Simulation summary

When CSi4 (I-4m2) is calculated with r2SCAN meta-GGA, the mean atomic volume is 15.7 A^3/atom.
When In3CuAg12 (P4/mmm) (-1.2% uniaxial strain along [110]) is calculated with r2SCAN meta-GGA, the mean atomic volume is 17.7 A^3/atom.
Experimentally, unstrained ZnS (P63mc) has a volume of 19.81 Å³/atom (diffraction). We ran r2SCAN meta-GGA on ZnS (zinc sulphide) (P3m1) (-0.8% biaxial strain in the (11-20) plane) and found that its mean atomic volume is 19.4 A^3/atom.
We ran r2SCAN meta-GGA on Mg2Si3 (Pnnm) and found that its mean atomic volume is 19.2 A^3/atom.
We ran r²SCAN+rVV10 on CuNiZrSi2 (I-4m2) and found that its mean atomic volume is 13.8 A^3/atom.
When Ge4SiC (P3m1) is calculated with GFN1-xTB (tight binding), the mean atomic volume is 19.6 A^3/atom.
In experiments on HgNa4P2 (R-3m), the volume is 26.32 Å³/atom (diffraction). When HgNa4P2 (R-3m) is calculated with vdW-DF-cx, the mean atomic volume is 26.1 A^3/atom.
We ran DFT (PBEsol) on NiPd2Cr (I-4m2) and found that its mean atomic volume is 13.0 A^3/atom.
When TaHf2Te6 (C2/m) is calculated with HSE06+D3(BJ), the mean atomic volume is 27.3 A^3/atom.
When ordered HfZrMo0.75W0.25Ir (P-43m) (+3% biaxial strain in the (001) plane) is calculated with DFT (PBEsol), the mean atomic volume is 18.0 A^3/atom.
When Sr2CoGe (R3m) is calculated with r²SCAN+rVV10, the mean atomic volume is 30.3 A^3/atom.
When CoTeO (P4/nmm) is calculated with PET-OMat-S (machine-learned potential) (remark: doubtful: it relaxed to a cell whose proportions differ from the given one's by over 8%), the mean atomic volume is 20.1 A^3/atom.